- TaTlRa2O6 (Fm-3m): AM05 (remark: without LO-TO splitting) highest phonon wavenumber at q = 0 (without LO–TO splitting) 765 cm^-1
- In2Al5As6Bi (R3m): PET-OMAD-S (machine-learned potential) (remark: without LO-TO splitting) highest phonon wavenumber at q = 0 (without LO–TO splitting) 364 cm^-1
- Al3Cu2 (P-3m1), ε = +2% along [11-20], all other strain components zero: PBEsol (remark: without LO-TO splitting) highest phonon wavenumber at q = 0 (without LO–TO splitting) 351 cm^-1
- Ti2CSi MAX phase, +0.5% (0001) biaxial strain: r2SCAN (remark: without LO-TO splitting) highest phonon wavenumber at q = 0 (without LO–TO splitting) 624 cm^-1
- Ga3RuCaLi (R3m), -0.75% (0001) biaxial strain: PET-OMAD-S (machine-learned potential) (remark: without LO-TO splitting) highest phonon wavenumber at q = 0 (without LO–TO splitting) 344 cm^-1
- Fe2LaSi2 (I4/mmm): SevenNet-l3i5 (machine-learned potential) (remark: without LO-TO splitting) highest phonon wavenumber at q = 0 (without LO–TO splitting) 388 cm^-1
- PbCsSbBr6 (P312): r2SCAN (remark: without LO-TO splitting) highest phonon wavenumber at q = 0 (without LO–TO splitting) 160 cm^-1
- Sn2CdZnP3As (P1), +2% (001) biaxial strain: MACE-MPA-0 (machine-learned potential) (remark: without LO-TO splitting) highest phonon wavenumber at q = 0 (without LO–TO splitting) 312 cm^-1
- NiNb2 (P6_3/mmc): HSE12s (remark: without LO-TO splitting) highest phonon wavenumber at q = 0 (without LO–TO splitting) 238 cm^-1
- CdLiPSe4 (I-4): r2SCAN (remark: without LO-TO splitting) highest phonon wavenumber at q = 0 (without LO–TO splitting) 432 cm^-1
- ZrSnS2Se2 (Pm), at 6 GPa: rVV10 (remark: without LO-TO splitting) highest phonon wavenumber at q = 0 (without LO–TO splitting) 321 cm^-1
- B4AlSb3As2 (Imm2): SevenNet-0 (machine-learned potential) (remark: without LO-TO splitting) highest phonon wavenumber at q = 0 (without LO–TO splitting) 593 cm^-1
- SnCuAg (I4/mmm): PET-OMAD-S (machine-learned potential) (remark: without LO-TO splitting) highest phonon wavenumber at q = 0 (without LO–TO splitting) 182 cm^-1
- CdMn2SnO6 (R3), on the lattice of ZnMn2SnO6: r2SCAN (remark: without LO-TO splitting) highest phonon wavenumber at q = 0 (without LO–TO splitting) 639 cm^-1
- fluorite ThO2, 6 GPa: PBEsol (remark: without LO-TO splitting) highest phonon wavenumber at q = 0 (without LO–TO splitting) 470 cm^-1; vs lab value: ThO2 (Fm-3m) at ambient pressure: highest zone-centre phonon = 465.7 cm⁻¹ (Raman)
- ZnCu2Au (Pmmm): PBEsol (remark: without LO-TO splitting) highest phonon wavenumber at q = 0 (without LO–TO splitting) 215 cm^-1
- MnNb2Hf (Immm): r2SCAN (remark: without LO-TO splitting) highest phonon wavenumber at q = 0 (without LO–TO splitting) 247 cm^-1
- TiSrP2O8 (C2/m): r2SCAN (remark: without LO-TO splitting) highest phonon wavenumber at q = 0 (without LO–TO splitting) 1197 cm^-1
- AlGa2N3 (I-4m2), 7.5 GPa: PBEsol (remark: without LO-TO splitting) highest phonon wavenumber at q = 0 (without LO–TO splitting) 764 cm^-1
- MoSi2-type AlCr2, -1% uniaxial deformation along [100]: HSE12 (remark: without LO-TO splitting) highest phonon wavenumber at q = 0 (without LO–TO splitting) 454 cm^-1
- Cu2AgBa2 (R-3m): PET-MAD-S 1.6 (machine-learned potential) (remark: without LO-TO splitting) highest phonon wavenumber at q = 0 (without LO–TO splitting) 181 cm^-1
- Cd4SSe2Te (C2/m): PET-OMAD-S (machine-learned potential) (remark: without LO-TO splitting) highest phonon wavenumber at q = 0 (without LO–TO splitting) 193 cm^-1
- LaCaNaCl6 (P3): PBEsol (remark: without LO-TO splitting) highest phonon wavenumber at q = 0 (without LO–TO splitting) 237 cm^-1
- GaNiPd (P4/nmm): PBEsol (remark: without LO-TO splitting) highest phonon wavenumber at q = 0 (without LO–TO splitting) 272 cm^-1
- Tl2Pt3Sr (P6/mmm): PET-MAD-S 1.6 (machine-learned potential) (remark: without LO-TO splitting) highest phonon wavenumber at q = 0 (without LO–TO splitting) 184 cm^-1
- Sn3CuBa (I4mm): PBEsol (remark: without LO-TO splitting) highest phonon wavenumber at q = 0 (without LO–TO splitting) 179 cm^-1
- H5NBr2 (Imm2), at the lattice parameters of H5NCl2: vdW-DF3-opt1 (remark: without LO-TO splitting) highest phonon wavenumber at q = 0 (without LO–TO splitting) 3183 cm^-1
- BaAg2SnO4 (I222): PBEsol (remark: without LO-TO splitting) highest phonon wavenumber at q = 0 (without LO–TO splitting) 567 cm^-1
- Ca2ZrSnN4 (P2/m), at 4 GPa: r2SCAN (remark: without LO-TO splitting) highest phonon wavenumber at q = 0 (without LO–TO splitting) 638 cm^-1
- 2H-WSe2 (P63/mmc), +4.5% shear strain between [11-20] and [0001]: PET-OMAD-S+D3(BJ) (machine-learned potential) (remark: without LO-TO splitting) highest phonon wavenumber at q = 0 (without LO–TO splitting) 313 cm^-1; vs lab value: unstrained WSe2 (P63/mmc): highest zone-centre phonon = 310 cm⁻¹ (resonant Raman scattering)
- Ni2AgSb (Fm-3m): MACE-MPA-0 (machine-learned potential) (remark: without LO-TO splitting) highest phonon wavenumber at q = 0 (without LO–TO splitting) 147 cm^-1
- pyrochlore Hf2La2O7 (Fd-3m): PBEsol (remark: without LO-TO splitting) highest phonon wavenumber at q = 0 (without LO–TO splitting) 747 cm^-1; vs lab value: highest zone-centre phonon = 755 cm⁻¹ (pyrochlore, powder, highest Raman-active mode, F2g, Raman spectroscopy)